Crystal; Symmetry; System; Method; Remark; Result; measured
α-V2O5; Pmmn; sheet, 2 layers; PBE+D3(BJ); -; electron band mass 2.25 m0; -
In(10-10) slab; P63/mmc; 5.8 Å thick; PBE+D3; -; vacuum work function 3.94 eV; In (tetragonal, I4/mmm): work function = 4.12 eV
ilmenite-type LiO3Ta(0001) slab; -; 19.3 Å thick; PBE; -; electron affinity (EA) 2.21 eV; -
tetragonal GeO2; -; B on the Ge site (BGe), site fraction 1/8; LAK; -; "calculated width of the largest electronic gap close to EF 2.801 eV; calculated E_LUMO − E_HOMO 0.000 eV"; undoped GeO2 (rutile, P42/mnm): band gap = 4.68 eV
F4InLi(0 1 0) slab; Pbcn; 5.9 Å thick; PBEsol; -; ionization energy 9.23 eV; -
orthorhombic LaO3Sc; Pnma; Bi on the La site (BiLa), site fraction 1/8; LDA; doubtful: it includes the strain energy of another functional's geometry; substitution energy E_sub 6.08 eV; -
AlAsO4; I-4; -; MACE-MPA-0+D3(BJ) (machine-learned potential); -; volume per atom 16.6 Å3/atom; AlAsO4 (P3121): volume = 13.61 Å³/atom (173 K, diffraction)
3C-CSi; -; neutral Si vacancy (VSi), supercell size: 32 atoms; PBEsol; -; "total magnetic moment per cell 2 μB; largest atomic spin magnetic moment 0.212 μB"; -
fcc Co; -; substitutional Ru (RuCo), x_Ru = 6.25%; PBE; -; "cell parameter a 3.550 angstrom; average bond length at the dopant site (12 nearest neighbors) 2.547 angstrom; volume change per atom 2.521 %"; -
CHfNNb; R3m; -; r²SCAN; -; "cell parameter a 3.182 angstrom; c lattice constant 15.70 angstrom"; -
Al2GeO7Si; Cm; F on the O site (FO) (site 5 of 5), x_F = 7.14%; r²SCAN; -; total magnetic moment per cell 1 μB; -
BaMn2Sb2; I4/mmm; K on the Ba site (KBa), site fraction 1/5; PBE; doubtful; "total magnetic moment per cell 0.001 μB; largest atomic spin magnetic moment 3.590 μB"; -
GaP; -; neutral Ga-on-P antisite defect (GaP), supercell size: 32 atoms; PBE+D3(BJ); doubtful: the moment doesn't fit the electron count, so bands are partly filled on this k-mesh; "total magnetic moment per cell 0.888 μB; largest atomic spin magnetic moment 0.144 μB"; -
Au2Ta5Zr; P-4m2; -; PBEsol; doubtful; DOS within ~0.4 eV of EF 0.945 states/eV per atom; -
Zn2TiO4; P4322; -; LDA; -; "calculated width of the largest electronic gap close to EF 2.212 eV; calculated E_LUMO − E_HOMO 2.212 eV"; Zn2TiO4 (cubic inverse spinel, Fd-3m): optical gap = 3.44 eV (direct Tauc plot, phase assigned within multiphase powder, diffuse reflectance Tauc plot)
layered perovskite O4Sr2V; -; Bi on the vanadium site (Bi_V), site fraction 1/5; r²SCAN; -; "DOS within ~0.4 eV of EF 0.202 states/eV per atom; electron spin polarization in an energy window around EF 87.51 %; total magnetic moment per cell 3 μB; largest atomic spin magnetic moment 0.585 μB"; -
ordered Al0.75In0.25P0.25As0.75; Pmm2; -; PET-OMAD-S (machine-learned potential); -; E_f -0.39 eV atom⁻¹; -
FeSi-type CoSi; -; -; rVV10; doubtful: it includes the strain energy of another functional's geometry; E_f -0.50 eV atom⁻¹; formation enthalpy = -100 kJ/mol (298 K)
GeN4SiSn; Imma; Sb on the Ge site (SbGe), site fraction 1/4; LDA; doubtful: it includes the strain energy of another functional's geometry; substitution energy E_sub 3.34 eV; -
Sb2Ti(1 0 1) slab; I4/mcm; 11.0 Å thick; r²SCAN; -; vacuum work function 4.32 eV; -
CGe5Si2(11-20) slab; P3m1; 7.5 Å thick; PBE; -; electron affinity (EA) 4.31 eV; -
TiCoGe; P31m; -; LDA; doubtful: it includes the strain energy of another functional's geometry; E_f -0.69 eV atom⁻¹; -
O4Sn3Zn; I4mm; -; r2SCAN+D3(BJ)-ATM; -; calculated lowest direct band-gap energy E_dir 2.224 eV; -
Al3N2As; Cm; -; PBE; -; volume per atom 13.7 Å3/atom; -